First-principles data

formula; space group; case; method; remark; result; measured
C2NbTa; R-3m, rhombohedral; (10-10) face, 4.5 Å film; PBEsol; -; work function 4.5 eV; -
AlAs2Ga2Sb; P3m1, trigonal; (11-20) face, 6.3 Å film; PBE; -; γ_surf 0.6 J/m2; -
AgGeZr; I4/mmm, tetragonal; (001) face, 21.5 Å film; PBEsol; -; N(E) within ~0.2 eV of EF 0.411 states/eV per atom; -
tetragonal perovskite lead titanate; -; -; PBE; -; V/N 14 Å³/atom; volume 12.66 Å³/atom (90 K, diffraction)
PtS4Sn; Imma, orthorhombic; -; LDA; doubtful: it includes the strain energy of another functional's geometry; E_f -0.5 eV atom⁻¹; -
orthorhombic copper diselenide; -; (010) face, 15.6 Å film; MACE-MPA-0 (machine-learned potential); -; γ_surf 0.1 J/m2; -
L12 LaPb3; -; -; PBE; -; E_f -0.5 eV atom⁻¹; formation enthalpy -229 kJ/mol, or -0.594 eV per atom (give or take 0.022, at 300 K, by direct isoperibol calorimetry)
zinc sulfide; P3m1, trigonal; -; PBE0@PBE; -; "calculated maximum gap around the Fermi energy 3.954 eV; calculated HOMO-LUMO gap 3.954 eV"; ZnS (sphalerite, F-43m): band gap 3.6 eV
PbSb2Te4; R-3m; sheet, 2 layers; HSE06; -; calculated band gap 0.8 eV; -
Mo2WO9; Cmmm; -; r2SCAN; -; "VRH shear modulus G 115.3 GPa; Hill-averaged Young's modulus 285.7 GPa; ω_max(Γ) of the simulation cell 958.7 cm-1; polycrystalline Poisson's ratio ν (Hill average) 0.239; isotropic aggregate VP 8.341 km/s; polycrystalline transverse sound velocity 4.888 km/s"; -
C4NbSi3; P3m1, trigonal; N_C center (site 4 of 4), 25% N; LDA; -; N(E) within ~0.4 eV of EF 0.223 states/eV per atom; -
thorium digermanide; Cmcm, orthorhombic; -; r2SCAN; -; "unit-cell parameter a 4.139 angstrom; unit cell dimension b 17.16 angstrom; unit-cell edge length c 3.984 angstrom; ρ_calc 8.857 g/cm³; mean NN distance 2.830 angstrom; minimum interatomic distance 2.546 angstrom"; density 8.66 g/cm³ (ZrSi2 type, X-ray)
Al2AsP; R3m, rhombohedral; Te_As center, 1 in 7; PBE; -; substitution energy E_sub 1.2 eV; -
AsCd; Pbca, orthorhombic; (010) face, 3.9 Å film; PBE+D3; -; calculated min. direct gap 1.075 eV; -
NiSeTe; P3m1, trigonal; (11-20) face, 9.3 Å film; PBE; -; N(E) within ~0.2 eV of EF 0.499 states/eV per atom; -
Ta2NbCr3N6; P31m; -; PET-OMat-S (machine-learned potential); -; "VRH shear modulus G 40.66 GPa; Hill-averaged Young's modulus 114.1 GPa; ω_max(Γ) of the simulation cell 572.3 cm-1; energy of mixing ΔE_mix (reference states: NbCrN2 and TaCrN2, both in space group P3m1) -5.220 meV per atom; polycrystalline Poisson's ratio ν (Hill average) 0.403; isotropic aggregate VP 5.581 km/s"; -
lithium iron arsenide; P4/nmm, tetragonal; (100) face, 3.8 Å film; SevenNet-l3i5 (machine-learned potential); -; γ_surf 1.0 J/m2; -
2H-silver; -; (10-10) face, 12.3 Å film; PBEsol; -; work function 4.5 eV; Ag (Fm-3m): work function 4.7 eV (mean of literature values)
B-niobium pentoxide; -; Sn_Nb center, 1 in 8; PBE; -; "unit-cell parameter a 13.02 angstrom; unit cell dimension b 4.933 angstrom; unit-cell edge length c 5.650 angstrom; average nearest-neighbor distance at the 6-coordinate dopant site 2.081 angstrom; relative change in mean atomic volume 1.362 %"; -
corundum-type indium oxide; -; -; PBEsol; -; calculated band gap 1.1 eV; band gap 3.0 eV (corundum type, approximate)
Al6GaIn; Immm, orthorhombic; -; PBE; -; N(E) within ~0.4 eV of EF 0.404 states/eV per atom; -
CdClHgP; R3m, rhombohedral; -; PBE+D3(BJ); -; calculated band gap 0.0 eV; -
CoAs2; P21/c; (010) surface, 11.6 Å film; PBEsol; -; VBM depth below vacuum 5.0 eV; -
Ga2NP; P3m1, trigonal; -; PBE+D3(BJ); -; N(E) within ~0.4 eV of EF 0.068 states/eV per atom; -
N6NbTa5; P-62m, hexagonal; -; r2SCAN; -; "unit-cell parameter a 5.211 angstrom; unit-cell edge length c 5.822 angstrom"; -
C4Si3V; P3m1, trigonal; N_C center (site 4 of 4), 1 in 16; PBE; -; "N(E) within ~0.4 eV of EF 0.265 states/eV per atom; total spin magnetic moment of the cell 0.000 μB; largest atomic spin magnetic moment 0.000 μB"; -
AgCuLu2S4; Pm, monoclinic; -; RPBE; -; V/N 22 Å³/atom; -
Be3O4Zn; I-42m, tetragonal; neutral V_Zn center, under +0.5% of biaxial strain in the (001) plane, 32-atom cell, from the pure elements; BLYP+D3(BJ); -; formation energy 5.8 eV; -
GeO4Si; P-421m, tetragonal; (001) face, 5.6 Å film; PBEsol; -; VBM depth below vacuum 8.1 eV; -
Se2SnZn; R3m, rhombohedral; Al_Zn center, 14.3% Al; PBE+D3(BJ); -; "unit-cell parameter a 3.962 angstrom; unit-cell edge length c 23.57 angstrom; average nearest-neighbor distance at the 3-coordinate dopant site 2.372 angstrom; relative change in mean atomic volume -0.093 %"; -
Mo2NbS8W; Pmm2, orthorhombic; -; GFN1-xTB (tight binding); -; N(E) within ~0.4 eV of EF 0.295 states/eV per atom; -
NaSi2; P4132, cubic; -; PBE; doubtful: it includes the strain energy of another functional's geometry; E_f 0.1 eV atom⁻¹; -